formula & symmetry & system & lab value & method & remark & result \\
\hline
Ba2CrSbO6 & Fm-3m & -0.75% biaxial strain in the (111) plane & - & DFT (PBEsol) & without LO-TO splitting & maximum zone-center phonon frequency (no LO-TO splitting) 702 cm-1 \\
tetragonal MgScTa & No. 107 & - & - & DFT (r2SCAN) & - & ρ 6.631 g/cm^3; avg. NN distance r$_{NN}$ 2.928 Å; unit cell dimension a 2.928 Å; lattice constant c 14.62 Å; average of the 12 shortest interatomic distances from the Ta site 3.038 Å \\
tetragonal GdVO$_{4}$ & No. 125 & - & GdVO4 (zircon, I41/amd): density 5.48 g/cm³ (single crystal) & DFT (PBEsol) & - & ρ 6.357 g/cm^3; avg. NN distance r$_{NN}$ 1.839 Å; unit cell dimension a 5.479 Å; lattice constant c 4.736 Å; average of the 6 shortest interatomic distances from the V site 2.085 Å \\
Sb4Se3 & R-3m & +2% uniaxial strain along [1-100] & - & DFT (LDA) & - & calculated energy band gap 0.00 eV \\
tetragonal Hf$_{2}$MoIn & No. 123 & at 6 GPa & - & DFT (PBEsol) & - & frequency of the lowest Γ-point optical mode (negative values denote imaginary frequencies) 100.0 cm-1 \\
monoclinic CaAu$_{2}$SiSTe$_{3}$ & No. 8 & - & - & r2SCAN+D3(BJ)-ATM & doubtful & average ε$_{∞}$ 9.508; n$_{avg}$ (long-wavelength limit, mean over directions) 3.083 \\
tetragonal KZnSb & No. 129 & - & - & DFT (LDA) & - & shear modulus (VRH average) 15.16 GPa; VRH Young's modulus 39.09 GPa; second-order elastic constant C$_{11}$ 59.68 GPa; second-order elastic constant C$_{12}$ 21.64 GPa; second-order elastic constant C$_{13}$ 19.16 GPa; second-order elastic constant C$_{33}$ 42.87 GPa \\
MgCd2S3 & P-3m1 & +4.5% biaxial strain in the (0001) plane & - & AM05 & - & static dielectric constant κ 37.9 \\
Ag3NbS2Te2 & C2 & - & - & DFT (r2SCAN) & - & orientationally averaged effective hole mass (harmonic average) 0.739 m₀; shear modulus (VRH average) 8.44 GPa; VRH Young's modulus 23.84 GPa; VRH Poisson's ratio 0.412; longitudinal sound speed in the polycrystalline material 3.192 km s⁻¹ \\
hexagonal Ag$_{5}$In & No. 187 & - & - & DFT (r2SCAN) & - & calculated energy band gap 0.00 eV \\
hexagonal Ti$_{2}$NbAlC$_{2}$ & No. 186 & - & - & DFT (r2SCAN) & - & ρ 5.147 g/cm^3; avg. NN distance r$_{NN}$ 2.253 Å; unit cell dimension a 3.090 Å; lattice constant c 18.70 Å; average of the 3 shortest interatomic distances from the Nb site 2.150 Å \\
wurtzite AlP & No. 186 & (0001) plane strained biaxially by -0.8% & - & AM05 & - & cell volume per atom 20.2 Å^3/atom \\
monoclinic NaCd$_{2}$AlSe$_{3}$S & No. 8 & - & - & DFT (PBEsol) & - & Debye temperature from elastic constants 197.1 K \\
tetragonal TaNbC$_{2}$ & No. 141 & - & - & DFT (PBEsol) & - & frequency of the lowest Γ-point optical mode (negative values denote imaginary frequencies) 156.4 cm-1; phonon-induced electrical resistivity parallel to the basal plane at 300 K 17.32 μΩ·cm; 300 K lattice-scattering resistivity along c 19.56 μΩ·cm; dimensionless electron–phonon coupling λ$_{el}$-ph 0.793; electron mean free path λ (300 K) 4.222 nm \\
CoIn4 & I4/mmm & - & - & AM05 & - & cell volume per atom 22.3 Å^3/atom \\
HgZn4S3Te2 & Imm2 & - & - & DFT (PBEsol) & without LO-TO splitting & maximum zone-center phonon frequency (no LO-TO splitting) 289 cm-1 \\
tetragonal Ti$_{4}$Zn & No. 139 & (100) plane strained biaxially by -1.2% & - & MACE-MPA-0 (machine-learned potential) & - & strain-induced change in total energy 3.063 meV per atom; mean biaxial stress (tension positive) -2.484 GPa \\
Be2Zn3CdTe6 & P1 & - & - & DFT (PBEsol) & - & static dielectric constant κ 10.8 \\
monoclinic InAl$_{2}$NAs$_{2}$ & No. 8 & - & - & PET-OMat-S (machine-learned potential) & - & E$_{f}$ -0.40 eV per atom \\
Cu2ZnSiS4 & Pmn21 & +2.25% uniaxial strain along [001], other dimensions held & - & DFT (PBEsol) & without LO-TO splitting & maximum zone-center phonon frequency (no LO-TO splitting) 500 cm-1 \\
Y2ZrN3 & I4/mmm & - & - & DFT (r2SCAN) & - & frequency of the lowest Γ-point optical mode (negative values denote imaginary frequencies) 166.8 cm-1 \\
hexagonal SrPdSb & No. 187 & - & - & DFT (r2SCAN) & - & cell volume per atom 27.1 Å^3/atom \\
orthorhombic Ga$_{3}$AlP$_{2}$As$_{2}$ & No. 35 & - & - & DFT (PBEsol) & without LO-TO splitting & maximum zone-center phonon frequency (no LO-TO splitting) 416 cm-1 \\
YHfSb & I4/mmm & - & - & DFT (PBEsol) & - & calculated energy band gap 0.00 eV \\
orthorhombic Fe$_{5}$Sn & No. 65 & keeping the Fe$_{5}$Ge lattice & - & DFT (r2SCAN) & - & frequency of the lowest Γ-point optical mode (negative values denote imaginary frequencies) 123.6 cm-1 \\
tetragonal CdHg$_{2}$ZnTe$_{4}$ & No. 115 & - & - & DFT (LDA) & without LO-TO splitting & maximum zone-center phonon frequency (no LO-TO splitting) 178 cm-1 \\
rhombohedral Cs$_{3}$Au$_{3}$P$_{2}$ & No. 166 & uniaxial [11-20] strain of +2.25% & - & rev-vdW-DF2 & - & frequency of the lowest Γ-point optical mode (negative values denote imaginary frequencies) 33.47 cm-1 \\
orthorhombic BaPdGe$_{3}$ & No. 42 & - & - & BLYP & - & cell volume per atom 24.2 Å^3/atom \\
GaN & - & - & volume 11.52 Å³/atom (diffraction) & GFN1-xTB (tight binding) & - & cell volume per atom 13.0 Å^3/atom \\
trigonal AlBNP & No. 156 & uniaxial [1-100] strain of -2% & - & DFT (r2SCAN) & without LO-TO splitting & maximum zone-center phonon frequency (no LO-TO splitting) 841 cm-1 \\
BaPtBiO6 & P312 & -0.5% uniaxial strain along [11-20] & - & DFT (r2SCAN) & - & DOS within ~0.2 eV of E$_{F}$ 0.873 states/eV per atom; strain-induced change in total energy 0.115 meV per atom; σ$_{uniaxial}$ (tensile > 0) -0.433 GPa \\
orthorhombic SrSnSeTe & No. 25 & - & - & DFT (PBEsol) & - & E$_{f}$ -1.08 eV per atom \\